{"formula": "TiTaC", "sg": "Imma", "case": "+1.5% biaxial strain in the (001) plane", "xc": "PBEsol", "lattice constant a [Å]": 6.229, "lattice constant b [Å]": 6.270, "lattice constant c [Å]": 8.118, "density [g/cm³]": 10.09, "mean distance to the nearest neighbour [Å]": 2.103, "shortest distance from Ti to its first shell of neighbours [Å]": 2.100}
{"formula": "PbGe2C", "sg": "#156", "case": "external pressure of 6 GPa", "xc": "rev-vdW-DF2", "density of states within about 0.2 eV of the Fermi level [states/eV per atom]": 0.442, "mean Fermi velocity [10⁵ m/s]": 7.467}
{"formula": "Nb2Mo4IrPt", "sg": "#6", "xc": "LDA", "elastic Debye temperature [K]": 378.5}
{"formula": "Na3TaSe4", "sg": "I-43m", "xc": "LDA", "remark": "without LO-TO splitting", "highest zone-center phonon frequency [cm-1]": 268}
{"formula": "AlPS4 (aluminium thiophosphate)", "sg": "#112", "xc": "LDA", "theoretical band gap [eV]": 2.19}
{"formula": "Hg2O", "sg": "Pn-3m", "xc": "LDA", "volume [Å³/atom]": 21.9}
{"formula": "ZrPtSiP", "sg": "#129", "xc": "PBEsol", "lattice constant a [Å]": 3.704, "lattice constant c [Å]": 9.287, "density [g/cm³]": 9.000, "mean distance to the nearest neighbour [Å]": 2.608}
{"formula": "Ce2ZrO6", "sg": "#164", "xc": "SevenNet-l3i5 (machine-learned potential)", "volume [Å³/atom]": 12.8}
{"formula": "Fe2Co3Pt7Cu2", "sg": "#99", "xc": "EAM (force field)", "bulk modulus [GPa]": 217}
{"formula": "matlockite-type BaFCl", "case": "uniaxial [110] strain of +1%", "xc": "AM05", "volume [Å³/atom]": 23.6, "expt.": "unstrained BaFCl (P4/nmm): volume 23.56 Å³/atom (diffraction)"}
{"formula": "CrPS4 (chromium phosphorus tetrasulfide)", "sg": "#12", "xc": "HSE06", "net magnetic moment [μB/atom]": 0.50}
{"formula": "cubic hafnium(IV) oxide", "xc": "r²SCAN", "energy relative to the Pa-3 structure [meV/atom]": -68.00}
{"formula": "IrInP", "sg": "#216", "case": "using the IrInAs cell parameters", "xc": "PBE", "density of states within about 0.2 eV of the Fermi level [states/eV per atom]": 0.571, "mean Fermi velocity [10⁵ m/s]": 5.392}
{"formula": "In2Ga2AlSb5", "sg": "#160", "xc": "PBE", "volume [Å³/atom]": 32.6}
{"formula": "CoSnN2", "sg": "P3m1", "xc": "PBE", "volume [Å³/atom]": 13.0}
{"formula": "NaCrO2 (sodium chromium oxide)", "sg": "#12", "case": "+3% equibiaxial strain in (001), other strain components zero", "xc": "PBE+U", "net magnetic moment [μB/atom]": 0.00}